DFT results

With GAM, we obtain for a neutral Ga-on-P antisite (next to 1 Ga and 3 In) in InGa2P3 (Pmn21) (24-atom cell, from the pure elements) an E_f of 2.4 eV.
Calculations on neutral selenium on the sulfur site (Se_S) in Zn₂HgSSe₂ (I4̄m2) (30-atom cell, chemical potentials of the pure elements) with DFT-r2SCAN yield an E_f of 0.2 eV.
Calculations on a neutral Sc vacancy in ScHf2NiCu2Al3 (Amm2) (36-atom cell, from the pure elements) with DFT-PBEsol yield an E_f of 3.8 eV.
Calculations on V substituting for Ta in Ta2CrMn3 (R-3m) (1 in 8) with DFT-PBEsol yield an average DOS within approximately ±0.4 eV of the Fermi level of 1.294 states/eV per atom, a DOS spin polarization near E_F of 7.85 %, a total magnetic moment per cell of 9.321 Bohr magnetons and a max. atomic spin moment m_s of 0.777 Bohr magnetons.
With DFT-HSE06, we obtain for the (100) SnCdNaKS₄ surface (I4̄) (slab thickness = 10.5 Å) a calculated band gap of 2.9 eV.
Calculations on the (100) IrGe surface (Pnma) (slab thickness = 5.6 Å) with DFT-r2SCAN yield a surface energy per unit area of 2.3 J m-2.
With DFT-PBEsol, we obtain for Cl substituting for O (site 2 of 2) in a sheet of CoSb2O3Br2 (1 in 12) (remark: not the ground state) a total magnetic moment per cell of 11 Bohr magnetons and a max. atomic spin moment m_s of 2.330 Bohr magnetons.
With MACE-MPA-0 (machine-learned potential), we obtain for AlGa₄Co₅ (P4/mmm) an E_f of -0.4 eV/atom.
Calculations on the (100) surface of InAlSb2 (P-4m2) (20.2 Å film) with PET-OMAD-S (machine-learned potential) yield a surface energy per unit area of 0.5 J m-2.
With N12, we obtain for cadmium on the copper site (Cd_Cu) (6-fold site) in CuFeSe₂ (copper iron selenide) (P4̄2m) (1-in-8 replacement) (remark: doubtful) a total magnetic moment per cell of 0.000 Bohr magnetons and a max. atomic spin moment m_s of 2.894 Bohr magnetons.
Calculations on the (100) Bi₂ZnCaBa surface (Cmc2₁) (slab thickness = 7.1 Å) with DFT-r2SCAN yield an ionization potential of 3.5 eV.
Calculations on the (112̄0) facet of Fe (iron) (P6/mmm) (slab thickness = 3.8 Å) with SevenNet-l3i5 (machine-learned potential) yield a surface energy per unit area of 1.3 J m-2. Experimentally, Fe (δ, Im-3m) has a mean surface energy of 2.22 J/m² (high temperature, near melting point).
With DFT (LDA), we obtain for the (110) surface of AgIn5 (P4/mmm) (6.9 Å film) (remark: doubtful) an average DOS within approximately ±0.2 eV of the Fermi level of 0.343 states/eV per atom.
With DFT-r2SCAN, we obtain for copper on the tin site (Cu_Sn) in L12 SnPt₃ (1-in-8 replacement) a substitution energy of 1.2 eV.
With DFT-PBEsol, we obtain for the (100) surface of LaCoNiP2 (I-4m2) (5.7 Å film) a workfunction of 3.8 eV.
With HISS, we obtain for Cr3S4-type tricobalt tetraselenide an average volume per atom of 18 Å3/atom. As measured, it has a volume of 16.40 Å³/atom (diffraction).